First-principles data

cubic AgLi2Sb (space group F-43m) by r2SCAN meta-GGA => high-frequency dielectric constant ε_∞ 15.25
monoclinic GaPO4 (space group Cc) by r2SCAN meta-GGA => high-frequency dielectric constant ε_∞ 2.33, lowest zone-centre optical mode frequency 30 cm-1, frequency of the highest optical mode at the Γ point (LO–TO splitting included) 1185 cm-1 [experiment: GaPO4 (P3121): electronic permittivity 2.57 (optical)]
CaLaNSe (space group R3m) by r2SCAN meta-GGA => high-frequency dielectric constant ε_∞ 6.61, lowest zone-centre optical mode frequency 98 cm-1, frequency of the highest optical mode at the Γ point (LO–TO splitting included) 453 cm-1
orthorhombic Ti3O4F4 (space group Cmmm) by r2SCAN meta-GGA => high-frequency dielectric constant ε_∞ 4.47, lowest optical phonon frequency -13 cm-1, frequency of the highest optical mode at the Γ point (LO–TO splitting included) 1005 cm-1, largest principal refractive index 2.42, maximum principal value of the titanium Born effective charge tensor 9.72 e
Na2PtBr6 (space group P21/c) by r2SCAN meta-GGA => high-frequency dielectric constant ε_∞ 4.53
β-ZrNBr by r2SCAN meta-GGA => high-frequency dielectric constant ε_∞ 5.55
monoclinic Ti3Nd2O9 (space group C2/m) by r2SCAN meta-GGA => high-frequency dielectric constant ε_∞ 5.52, lowest zone-centre optical mode frequency 52 cm-1, frequency of the highest optical mode at the Γ point (LO–TO splitting included) 1032 cm-1, mean polar phonon frequency 150 cm-1
triclinic Lu2AsO4N3 (space group P-1) by r2SCAN meta-GGA => high-frequency dielectric constant ε_∞ 3.69
tetragonal ScP2O6F (space group I-42d) by DFT (PBEsol) => high-frequency dielectric constant ε_∞ 2.73, lowest zone-centre optical mode frequency 60 cm-1, frequency of the highest optical mode at the Γ point (LO–TO splitting included) 1304 cm-1
orthorhombic WSc2O6 (space group Pnma) by r2SCAN meta-GGA => high-frequency dielectric constant ε_∞ 4.92, lowest zone-centre optical mode frequency 85 cm-1, frequency of the highest optical mode at the Γ point (LO–TO splitting included) 863 cm-1, mean polar phonon frequency 266 cm-1
orthorhombic NaOH (space group Pmn21) by r2SCAN meta-GGA => high-frequency dielectric constant ε_∞ 2.17, lowest zone-centre optical mode frequency 98 cm-1, frequency of the highest optical mode at the Γ point (LO–TO splitting included) 3744 cm-1
cubic TlLiCs2F6 (space group Fm-3m) by r2SCAN meta-GGA => high-frequency dielectric constant ε_∞ 2.50, lowest zone-centre optical mode frequency 81 cm-1, frequency of the highest optical mode at the Γ point (LO–TO splitting included) 431 cm-1
orthorhombic BiSeI (space group Pnma) by r2SCAN meta-GGA => high-frequency dielectric constant ε_∞ 10.37
orthorhombic ScSCNCl2 (space group Pmc21) by r2SCAN meta-GGA => high-frequency dielectric constant ε_∞ 3.66
Ra2SrCl6 (space group I4/mmm) by r2SCAN meta-GGA => high-frequency dielectric constant ε_∞ 2.77
monoclinic VRbB2O6 (space group Cc) by r2SCAN meta-GGA => high-frequency dielectric constant ε_∞ 3.28, lowest zone-centre optical mode frequency 45 cm-1, frequency of the highest optical mode at the Γ point (LO–TO splitting included) 1492 cm-1
jeppeite (Ti6K2O13) (space group C2/m) by HSE06 hybrid DFT => high-frequency dielectric constant ε_∞ 4.34, lowest zone-centre optical mode frequency 89 cm-1, frequency of the highest optical mode at the Γ point (LO–TO splitting included) 979 cm-1
orthorhombic Ni3Cs2S4 (space group Fmmm) by r2SCAN meta-GGA => high-frequency dielectric constant ε_∞ 6.10, lowest optical phonon frequency 57 cm-1, frequency of the highest optical mode at the Γ point (LO–TO splitting included) 375 cm-1, largest principal refractive index 2.68, ⟨Z*⟩(Ni) 0.08 e
CuAlBr4 (space group P-42c) by r2SCAN meta-GGA => high-frequency dielectric constant ε_∞ 3.36, lowest optical phonon frequency 44 cm-1, frequency of the highest optical mode at the Γ point (LO–TO splitting included) 410 cm-1, total hyperbolic bandwidth 33 cm-1
MgIn2Se4 (space group I-4) by r2SCAN meta-GGA => high-frequency dielectric constant ε_∞ 5.98
Ba5Ta4O15 (space group P-3m1) by r2SCAN meta-GGA => high-frequency dielectric constant ε_∞ 4.39, lowest zone-centre optical mode frequency 66 cm-1, frequency of the highest optical mode at the Γ point (LO–TO splitting included) 867 cm-1, mean polar phonon frequency 113 cm-1
monoclinic ordered CaSn0.5Ge0.5Te2 (space group Cm) by r2SCAN meta-GGA => high-frequency dielectric constant ε_∞ 13.77, lowest zone-centre optical mode frequency 49 cm-1, frequency of the highest optical mode at the Γ point (LO–TO splitting included) 205 cm-1
trigonal Nb3Na2RbO9 (space group P3c1) by r2SCAN meta-GGA => high-frequency dielectric constant ε_∞ 4.88
monoclinic PdSeO3 (space group P21/m) by r2SCAN meta-GGA => high-frequency dielectric constant ε_∞ 4.82